compound & symmetry & system & experiment & theory & remark & result \\
\hline
tetragonal Ti$_3$TaIn$_2$ & P4/mmm & under an applied pressure of 7.5 GPa & - & HSE06 & - & lowest optical phonon frequency at Γ (imaginary shown as negative) 105.4 cm-1 \\
ScAu4 & I4/m & +1.6% uniaxial strain along [110] & - & HSE06 & - & computed band gap 0.0 eV \\
tetragonal ScPt$_2$Sn & I4/mmm & - & ScPt2Sn (Fm-3m): volume = 17.28 Å³/atom (diffraction) & AM05 & - & mean atomic volume 17 Å^3/atom \\
Hf2Zr3N4 & P-3m1 & - & - & OFR2 & - & formation enthalpy -1.8 eV per atom \\
tetragonal YAuNiGe$_2$ & I$\bar{4}$m2 & at the lattice parameters of YCuNiGe$_2$ & - & WC & - & density of electronic states g(E) within roughly 0.2 eV on either side of the Fermi level 0.380 states/eV per atom \\
orthorhombic SbAsS$_3$ & Pmn2$_1$ & - & - & PET-OMAD-S+D3(BJ) (machine-learned potential) & - & mean atomic volume 21 Å^3/atom \\
monoclinic GaVO$_4$ (gallium vanadate) & C2/m & - & - & WC & doubtful: it includes the strain energy of another functional's geometry & formation enthalpy -2.2 eV per atom \\
Mg3PtZn3Ge2 & P-62m & - & - & LDA (VWN) & - & density of electronic states g(E) within roughly 0.2 eV on either side of the Fermi level 0.290 states/eV per atom \\
orthorhombic FrRb$_3$Br$_4$ & Cmmm & - & - & PBEsol & - & bulk modulus B$_0$ 13 GPa \\
GaAlP2 & Pmm2 & - & - & r²SCAN & - & lattice parameter a 3.866 angstrom; unit cell dimension b 11.60 angstrom; unit cell dimension c 5.462 angstrom; crystal density 3.227 g/cm3; average nearest-neighbor distance ⟨d$_{NN}$⟩ 2.365 angstrom \\
orthorhombic CrCu$_5$ & Cmmm & - & - & r²SCAN+rVV10 & not the ground state & density of electronic states g(E) within roughly 0.2 eV on either side of the Fermi level 0.407 states/eV per atom; near-E$_F$ spin polarization -4.02 %; maximum local spin moment 3.506 μB \\
cinnabar-type mercuric selenide & P3$_2$21 & under biaxial strain of +1.5% in the (11$\bar{2}$0) plane & unstrained HgSe (F-43m): volume = 28.07 Å³/atom (diffraction) & LDA & - & mean atomic volume 25 Å^3/atom \\
cubic CaAl$_3$ & Fm$\bar{3}$m & - & - & MS-B86bl & doubtful & density of electronic states g(E) within roughly 0.2 eV on either side of the Fermi level 0.596 states/eV per atom; average electron speed at the Fermi level 8.036 10⁵ m/s \\
rhombohedral NaLi$_2$AlF$_6$ & R$\bar{3}$ & - & - & PBEsol & - & formation enthalpy -3.2 eV per atom \\
Cu2Al2SSe3 & C2 & - & - & PET-OMAD-S+D3(BJ) (machine-learned potential) & - & mean atomic volume 20 Å^3/atom \\
monoclinic Sr$_6$Ag$_3$Al$_2$Sn & C2 & - & - & optB88-vdW & doubtful: it includes the strain energy of another functional's geometry & formation enthalpy -0.4 eV per atom \\
orthorhombic Ba$_3$Sr$_4$O$_7$ & Immm & - & - & optB88-vdW & - & computed direct band gap 2.507 eV \\
trigonal Se & P3121 & - & volume = 27.10 Å³/atom (diffraction) & HSE06+D3(BJ) & - & mean atomic volume 25 Å^3/atom \\
Zr3O & R-3c & - & volume = 17.83 Å³/atom (diffraction) & MACE-MPA-0 (machine-learned potential) & - & mean atomic volume 19 Å^3/atom \\
monoclinic Au$_3$Sn$_6$BiSb$_2$ & C2/m & [001] axis strained by +1.5%, remaining dimensions unchanged & - & PET-OMat-S (machine-learned potential) & - & lowest optical phonon frequency at Γ (imaginary shown as negative) 44.48 cm-1 \\
orthorhombic AuAlSSe & I2$_1$2$_1$2$_1$ & - & - & r²SCAN & doubtful: two programs disagree under PBEsol & m$_h$* (harmonic average over directions) 0.898 mₑ \\
tetragonal CaAu$_5$Zn & I$\bar{4}$m2 & - & - & r²SCAN & doubtful & density of electronic states g(E) within roughly 0.2 eV on either side of the Fermi level 0.362 states/eV per atom \\
Al3Si & Pm-3m & - & - & r²SCAN & - & mean atomic volume 15 Å^3/atom \\
ZnAsP & I212121 & - & - & PBEsol & - & m$_h$* (harmonic average over directions) 0.212 mₑ \\